## Ti3GeN (Cmcm)
r2SCAN results
formation energy per atom: -1.27 eV per atom

## Ta2Pd5Ir5 (P2/m), 1 + 1 superlattice
HISS results
calculated bandgap: 0.00 eV

## Zr2Ir3Ni3 (Pmmm, no. 47)
MACE-MPA-0 (machine-learned potential) results
elastic-constant Debye temperature TD: 396.9 K

## ordered Sc2In0.5Ga0.5S (P-6m2, no. 187), SL with (m, n) = (1, 1)
SevenNet-l3i5 (machine-learned potential) results
elastic-constant Debye temperature TD: 347.6 K

## SiP, sheet, two layers, parallel, P over Si
HSE06+D3 results
ionization energy: 6.02 eV

## MgNbFe2 (Fm-3m, no. 225)
PBEsol results
cell volume per atom: 13.2 Å^3/atom

## IrPtAl2 (Fm-3m), 1 + 1 superlattice
v2-sregTM results
density of states within about 0.4 eV of the Fermi energy: 0.533 states/eV per atom

## TiVB2 (Pmc21, no. 26), SL with (m, n) = (1, 1)
LDA results
remark: doubtful: it includes the strain energy of another functional's geometry
formation energy per atom: -0.87 eV per atom

## SrCdSb2 (P4/nmm, no. 129)
PBEsol results
maximum phonon frequency at Γ (simulation cell): 156.2 1/cm

## ZrSeHI, nanosheet, two monolayers in the same orientation, selenium above hydrogen
rev-vdW-DF2 results
calculated lowest direct bandgap: 0.383 eV

## ZrTiGe (P4/nmm)
PET-OMAD-S (machine-learned potential) results
polycrystalline shear modulus in the Voigt-Reuss-Hill approximation: 50.53 GPa
Hill-averaged Young's modulus: 132.6 GPa
single-crystal elastic constant C11: 145.8 GPa
single-crystal elastic constant C12: 118.8 GPa
single-crystal elastic constant C13: 73.74 GPa
single-crystal elastic constant C33: 238.6 GPa

## SrAuSi (P-6m2)
MS-PBEl results
remark: doubtful: it includes the strain energy of another functional's geometry
formation energy per atom: -0.63 eV per atom

## Zr2Fe (I4/mmm, no. 139)
LDA results
calculated bandgap: 0.00 eV
observed: Zr2Fe (I4/mcm): band gap = 0 eV (a metal, no gap)

## V10PtRh (Pmmm, no. 47), SL with (m, n) = (1, 1)
HSE06 results
calculated bandgap: 0.00 eV

## InCu5 (P-3m1, no. 164)
LDA results
calculated bandgap: 0.00 eV

## MnFeCo6Ga4 (Cmmm), 1 + 1 superlattice
LDA (VWN) results
density of states within about 0.4 eV of the Fermi energy: 0.690 states/eV per atom
spin polarization P close to the Fermi level: 10.51 %
maximum spin magnetic moment on a single atom: 2.821 μ_B

## CaGeN (P4/nmm, no. 129)
HSE06 results
cell volume per atom: 15.8 Å^3/atom

## Mn2Ga2Se5, nanosheet, untwisted bilayer, Se over a subsurface Se site of the other layer
r2SCAN+rVV10 results
remark: doubtful
spin polarization P close to the Fermi level: 75.35 %

## YAsTe (Pnma, no. 62)
r2SCAN results
cell volume per atom: 25.7 Å^3/atom

## ordered CsAuTe0.5Se0.5 (C2/m, no. 12), SL with (m, n) = (2, 2)
HSE06 results
crystallographic density Dx: 5.756 g/cm3
average distance from each atom to its closest neighbor: 2.890 angstrom
cell length a: 8.845 angstrom
b-axis length: 7.552 angstrom
c lattice constant: 14.96 angstrom
angle β between the conventional lattice vectors a and c: 90.18 deg

## NaLiB2C2 (P-3m1), 1 + 1 superlattice
PBEsol results
cell volume per atom: 8.5 Å^3/atom

## ordered Ta0.5Nb0.5Pd (Pmma, no. 51), SL with (m, n) = (1, 1)
HSE12+SOC results
density of states within about 0.4 eV of the Fermi energy: 0.426 states/eV per atom

## Fe2PtPdGe2 (P4mm, no. 99)
PET-OMat-S (machine-learned potential) results
cell volume per atom: 14.3 Å^3/atom

## HfPtCo2Ni2 (Imm2, no. 44), SL with (m, n) = (3, 3)
PBEsol results
formation energy per atom: -0.45 eV per atom

## LiCoIrSi (R-3m), 2 + 2 superlattice
PBEsol results
incompressibility: 217 GPa

## ordered BaAl0.5Ga0.5SnH (P3m1, no. 156), SL with (m, n) = (2, 2)
HSE06 results
calculated bandgap: 1.01 eV

## MnCoFe2Al8 (P4/mmm, no. 123), SL with (m, n) = (1, 1)
HSE06 results
calculated bandgap: 0.00 eV

## SrNiCuAu (Pc), 2 + 2 superlattice
PBEsol results
formation energy per atom: -0.17 eV per atom

## Sc3Ru2Co (Cmmm, no. 65)
r2SCAN results
calculated bandgap: 0.00 eV

## ordered RbCuS0.5Se0.5 (Amm2, no. 38)
r2SCAN results
cell volume per atom: 31.5 Å^3/atom

## ordered ZrTaPt2Si0.5Ge1.5 (Pm, no. 6), SL with (m, n) = (1, 1)
BEEF-vdW results
density of states within about 0.4 eV of the Fermi energy: 0.482 states/eV per atom

## VCuIn (P4/nmm)
PBEsol results
formation energy per atom: 0.02 eV per atom